DFT results

O₆Pb₃W (R3) by HSE06 hybrid DFT -> magnetization M 0.0 Bohr magnetons per atom
BaTaO3 (Pm-3m), (100) surface, another cut by r2SCAN meta-GGA -> γ_surf 1.4 J/m²
AsSr (P6̄2m) by r2SCAN+rVV10 -> mass per unit volume 4.42 g/cm³, decomposition energy (negative if stable) -22 meV atom⁻¹, atomisation energy per atom 3.80 eV per atom
AgLi₅Sb₂(112) surface (P4̄m2) by r2SCAN meta-GGA -> γ_surf 0.5 J/m²
NiAs-type ScTe (P63/mmc), (10-12) surface by DFT (PBEsol) -> work function Φ 3.3 eV
Cu₂HgO₄ (I4₁/a) by r2SCAN+U -> decomposition energy (negative if stable) 63 meV atom⁻¹
Pd2PtCdIn2 (Pmc21) by r2SCAN meta-GGA -> mass per unit volume 11.95 g/cm³, decomposition energy (negative if stable) 42 meV atom⁻¹, atomisation energy per atom 3.82 eV per atom, DOS at the Fermi level 0.34 per eV per atom
Al₅CN₄ (R3m) by r2SCAN meta-GGA -> volume 11 A^3/atom
CaCsInS₃ (C2/c) by vdW-DF3-opt2 -> E_f -1.3 eV per atom
Se₃TeZn₄ (P4̄3m) by r2SCAN+rVV10 -> mass per unit volume 5.46 g/cm³, decomposition energy (negative if stable) 20 meV atom⁻¹, atomisation energy per atom 2.90 eV per atom
LuNiSi(101) surface (Pnma), spin-paired calculation by r2SCAN meta-GGA -> γ_surf 1.4 J/m²
LiPd2Ag2 (P63/mmc) by r2SCAN meta-GGA -> K_0 107 GPa
Zr5Bi3S (P63/mcm), start: r²SCAN by G0W0 from r2SCAN -> G0W0 electron lifetime at 2 eV 5.9 fs, λ_IMFP of electrons at an energy of 2 eV (G0W0) 1.3 nm, inelastic lifetime τ of 2 eV holes in the G0W0 approximation 6.5 fs, hole IMFP at 2 eV (G0W0) 1.3 nm, λ_IMFP of electrons at an energy of 5 eV (G0W0) 0.4 nm
chalcopyrite magnesium silicon nitride by r2SCAN meta-GGA -> shear modulus G 107 GPa, Young's modulus E 269 GPa [observed: MgSiN2 (Pna21): shear modulus = 113 GPa (powder), Young's modulus = 281 GPa (powder)]
Li14Mg4Cd2ZnSi7Te28 (I-4), (107) surface by r2SCAN meta-GGA -> γ_surf 0.3 J/m²
monoclinic tungsten(VI) oxide(001) surface (P2₁/c) by r2SCAN meta-GGA -> γ_surf 0.5 J/m²